Computed values

LiIn5S4Se4 (P-42m), -2% uniaxial strain along [110] / PET-OMAD-S (machine-learned potential) / ΔE vs. the undeformed cell: 1.869 meV/atom / uniaxial stress (tension positive): -1.177 GPa
BeHg2SSe2 (Imm2) / DFT (PBEsol) / ρ: 7.146 g/cm^3 / mean nearest-neighbour distance: 2.414 Å / unit cell dimension a: 3.913 Å / unit-cell parameter b: 3.981 Å / lattice constant c: 17.90 Å / average nearest-neighbor distance at the 4-coordinate Hg site: 2.608 Å
cubic antiperovskite Ba3SnO, uniaxial strain ε = +3% along [001] / DFT-LDA / cell volume per atom: 31.2 A^3/atom; vs measured: unstrained Ba3SnO (Pm-3m): volume 32.34 Å³/atom (diffraction)
rhombohedral In5Al3P4Sb4 (R3m) / HSE06 hybrid DFT / E_form: -0.28 eV atom⁻¹
stannite Cu2CdSnS4 (I-42m) / HSE06 hybrid DFT / calculated minimum direct band gap: 1.237 eV; vs measured: band gap 1.29 eV (stannite, direct)
tetragonal ordered LaAs0.5Sb0.5 (P4/mmm) / DFT (PBEsol) / cell volume per atom: 31.1 A^3/atom
trigonal GeSb4Se7 (P-3m1), pressure: 2 GPa / vdW-DF3-opt2 / calculated band-gap energy: 0.00 eV
tetragonal Cu3In2Sb (P4/mmm) / PET-OMAD-S (machine-learned potential) (remark: doubtful: it relaxed to a cell whose proportions differ from the given one's by over 8%) / E_form: 0.20 eV atom⁻¹
orthorhombic CdHgSSe (Ima2), +3% biaxial strain parallel to (001) / Stillinger-Weber (force field) / cell volume per atom: 27.2 A^3/atom
trigonal ordered In0.5Ga0.5P (P3m1), +0.75% biaxial strain parallel to (0001) / GLLB-SC / CBM effective mass: 0.12 m0; vs measured: In0.5Ga0.5P (alloy, F-43m): electron mass 0.092 m_e (film, optically detected cyclotron resonance)
tetragonal Si5C3 (P-4m2), pressure: 1.5 GPa / HSE06 hybrid DFT (remark: doubtful) / electronic DOS in a window of about ±0.2 eV centered on the Fermi energy: 0.158 states/eV per atom
rhombohedral Tl3TeO3F3 (R3) / SevenNet-0 (machine-learned potential) (remark: doubtful: it relaxed to a cell whose proportions differ from the given one's by over 8%) / E_form: -1.41 eV atom⁻¹
orthorhombic Zn6SSe2Te3 (Pmm2) / PET-OMAD-S (machine-learned potential) / K_0: 56 GPa
SnMgSSe, sheet, +0.75% biaxial strain in its plane / WC / directionally averaged hole effective mass (harmonic mean): 1.404 m0 / ΔE vs. the undeformed cell: 1.204 meV/atom / mean in-plane 2D stress (positive = tensile): 0.673 N/m
tetragonal Ti2TaNbNi2Ge10 (I4/mmm) / TASK / electronic DOS in a window of about ±0.4 eV centered on the Fermi energy: 0.405 states/eV per atom
rhombohedral Ti2SiN (R-3m) / HSE06 hybrid DFT / E_form: -1.16 eV atom⁻¹